crystal	space group	functional	result	observed
chalcopyrite silver aluminum selenide	I4̄2d	optB88-vdW	lattice constant a 6.035 Å; lattice constant c 11.018 Å	a = 5.95, c = 10.71 Å (experiment)
claudetite (arsenic trioxide)	-	vdW-DF3-opt2	lattice constant a 4.524 Å; lattice constant b 12.861 Å; lattice constant c 6.744 Å; cell angle β 127.11 degrees	a = 4.546, b = 13.001 Å (X-ray diffraction, on the paper's own axes)
Mo₄GaS₈	F4̄3m	rev-vdW-DF2	lattice constant a 9.750 Å	a = 9.73 Å (single crystal, X-ray diffraction)
antifluorite lithium telluride	-	r²SCANh	lattice constant a 6.512 Å	a = 6.504 Å (antifluorite)